Task: estimate the hybrid DFT (HSE06) result for ordered Si<sub>0.5</sub>Sn<sub>0.5</sub> (space group No. 187) (at 0.5 GPa).
Answer: theoretical bandgap energy 0.69 eV

Task: estimate the MACE-MPA-0 (machine-learned potential) result for HfTi3Zn4 (space group I4/mmm).
Answer: lowest optical phonon frequency at Γ (imaginary shown as negative) 65.78 cm-1

Q: What does SevenNet-l3i5 (machine-learned potential) give for YNiAuZn (space group R3m) (+1.5% biaxial strain in the (0001) plane)?
A: The lowest optical phonon frequency at Γ (imaginary shown as negative) is 90.73 cm-1.

Task: estimate the DD-r2SCANH result for AgAlSe<sub>2</sub>O<sub>8</sub> (space group No. 12).
Answer: theoretical direct band gap 5.762 eV

Q: What does DFT (r2SCAN) give for AgSi (space group No. 71)?
A: The formation energy is 0.30 eV/atom.

Q: What does HISS give for WPd<sub>4</sub> (space group No. 87) (same cell size and shape as WNi<sub>4</sub>)?
A: The theoretical bandgap energy is 0.00 eV.

Task: estimate the DFT (PBEsol) result for Ag<sub>2</sub>AsS<sub>3</sub> (space group No. 44) ((100) biaxial strain, ε<sub>∥</sub> = -4.5%, ε<sub>⊥</sub> = 0) (remark: without LO-TO splitting).
Answer: highest Γ-point phonon frequency 390 cm-1

Task: estimate the r2SCAN+D3(BJ) result for F (space group No. 64).
Answer: lowest optical phonon frequency at Γ (imaginary shown as negative) 28.42 cm-1

Q: What does hybrid DFT (HSE06) give for CuSn2 (space group I4/mcm) (on the lattice of AgSn2)?
A: The lowest optical phonon frequency at Γ (imaginary shown as negative) is 32.15 cm-1.

Task: estimate the r2SCAN-L result for Zr4Fe2Pd2Bi3Sb (space group C2).
Answer: directionally averaged hole effective mass (harmonic mean) 1.292 m₀

Task: estimate the DFT (r2SCAN) result for Ba<sub>3</sub>CaTa<sub>2</sub>O<sub>9</sub> (space group No. 164).
Answer: cell length a 5.908 Å, c-axis lattice parameter 7.298 Å, ρ<sub>calc</sub> 7.212 g cm⁻³, average nearest-neighbor distance ⟨d<sub>NN</sub>⟩ 2.182 Å and average distance from Ba to its 12 nearest neighbors 2.966 Å
Measurements on Ba3CaTa2O9 (P-3m1) find a = 5.903, c = 7.274 Å (powder, time-of-flight neutron diffraction).

Q: What does DFT (r2SCAN) give for YScAlN<sub>3</sub> (space group No. 156) (uniaxial strain ε = +0.8% along [1-100])?
A: The cell length a is 3.210 Å, the c-axis lattice parameter is 7.752 Å, the ρ<sub>calc</sub> is 4.897 g cm⁻³, the average nearest-neighbor distance ⟨d<sub>NN</sub>⟩ is 2.216 Å, the shortest N nearest-neighbour distance is 2.141 Å and the distance from N to its farthest first-shell neighbor is 2.363 Å.

Task: estimate the DFT (PBEsol) result for AlW2Ti (space group Imm2).
Answer: DOS near E<sub>F</sub> (about ±0.4 eV) 0.700 states/eV per atom and ω<sub>max</sub>(Γ) of the simulation cell 342.3 cm-1

Task: estimate the SevenNet-0+D3(BJ) (machine-learned potential) result for Bi<sub>3</sub>SbS<sub>3</sub>Te<sub>3</sub> (space group No. 6) (uniaxial strain ε = -2.4% along [010]).
Answer: average volume per atom 28.8 A^3/atom

Task: estimate the PET-OMAD-S (machine-learned potential) result for K2SnSe3 (space group P-1) (-0.5% biaxial strain in the (001) plane).
Answer: strain-induced change in total energy 0.114 meV/atom and mean in-plane stress σ<sub>∥</sub> (positive = tensile) -0.106 GPa

Q: What does DFT (r2SCAN) give for Pt<sub>3</sub>Ni<sub>2</sub>Au (space group No. 123) (at 2.5 GPa)?
A: The theoretical bandgap energy is 0.00 eV.

Q: What does MACE-MPA-0 (machine-learned potential) give for SnGe7Si4 (space group P1) (-1.6% biaxial strain in the (001) plane)?
A: The average volume per atom is 22.6 A^3/atom.

Q: What does DFT (PBEsol) give for HfNb<sub>3</sub>Si<sub>2</sub>C<sub>6</sub> (space group No. 156)?
A: The formation energy is 0.08 eV/atom.

Task: estimate the EAM (force field) result for TaW<sub>3</sub>Mo<sub>4</sub> (space group No. 47) ((100) biaxial strain, ε<sub>∥</sub> = +1.5%, ε<sub>⊥</sub> = 0).
Answer: lowest optical phonon frequency at Γ (imaginary shown as negative) 90.53 cm-1

Q: What does rSCAN give for LiNbPtCd (space group F-43m)?
A: The conduction-band effective mass is 0.45 m₀.

Task: estimate the MS2 result for LiZrRhSi (space group No. 216).
Answer: average volume per atom 14.6 A^3/atom

Q: What does hybrid DFT (HSE06) give for HfPtNiZn (space group F-43m) (-1% biaxial strain in the (111) plane)?
A: The average volume per atom is 15.1 A^3/atom.

Task: estimate the MACE-MPA-0+D3(BJ) (machine-learned potential) result for LaAuOS (space group No. 67).
Answer: lowest optical phonon frequency at Γ (imaginary shown as negative) 43.14 cm-1

Task: estimate the PET-OMat-S (machine-learned potential) result for V2Al2Zn (space group P-1).
Answer: ω<sub>max</sub>(Γ) of the simulation cell 331.9 cm-1